DFT results

Ti$_2$Rh$_3$ (I4/mmm, No. 139) / DFT-r2SCAN / calculated bandgap: 0.00 eV
SrSc4Zn5 (P4/mmm), (101) surface, 10.0 Å film / DFT-HSE06 (remark: doubtful: it includes the strain energy of another functional's geometry) / γ$_{surf}$: 1.31 J/m²
SrMgGa (Pnma, No. 62) / HSEsol / calculated bandgap: 0.00 eV
RuCoNi (Pmm2, No. 25) / vdW-DF-cx (remark: doubtful: it includes the strain energy of another functional's geometry) / formation energy per atom: 0.12 eV/atom
(110)-oriented PdTl$_2$Cl$_6$ surface (Fm$\bar{3}$m, No. 225), thickness t = 13.7 Å / DFT-r2SCAN / ionization potential: 7.49 eV
SrZnO$_2$ (Cmcm, No. 63) / DFT-HSE06 / calculated bandgap: 3.77 eV [experiment: SrZnO2 (Pnma): band gap 3.95 eV (nanostructure, optical absorption edge)]
Zn2PbTe4 (Fmm2) / DFT (LDA) / electronic density of states near the Fermi level (within about 0.4 eV): 0.344 states/eV per atom
AgCrO$_3$F (C2/m, No. 12), 2D form, 1 ML / HSE06+D3 / electron affinity: 4.98 eV
Ti2NbIn (Cmcm), (001) surface, 4.7 Å film / DFT-r2SCAN (remark: doubtful: the cells may differ in a second way, such as a distortion that only some of them made, so their differences needn't come from the stated change) / workfunction: 4.40 eV
Sc$_2$TaB$_2$ (C2/c, No. 15) / HSEsol / calculated bandgap: 0.00 eV
BaZnGa2Al (I-4m2) / r2SCAN+D3(BJ)+SOC / electronic density of states near the Fermi level (within about 0.4 eV): 0.317 states/eV per atom
Pd$_5$Au$_4$Ag$_2$ (P$\bar{1}$, No. 2) / DFT-r2SCAN (remark: doubtful) / electronic density of states near the Fermi level (within about 0.4 eV): 0.503 states/eV per atom
Ru$_2$Co$_3$ (C2/m, No. 12) / DFT-PBEsol / formation energy per atom: 0.15 eV/atom
(110)-oriented Zr$_5$Fe$_4$Rh surface (P4/mmm, No. 123), thickness t = 8.9 Å / HSE03 / magnetic moment: 0.58 μB per atom
Mg$_3$V$_2$O$_8$ (Cmce, No. 64) / DFT-HSE06 (remark: doubtful: it includes the strain energy of another functional's geometry) / formation energy per atom: -2.73 eV/atom
Zr$_2$PdGe$_2$ (P4/mbm, No. 127) / DFT-r2SCAN / electronic density of states near the Fermi level (within about 0.4 eV): 0.430 states/eV per atom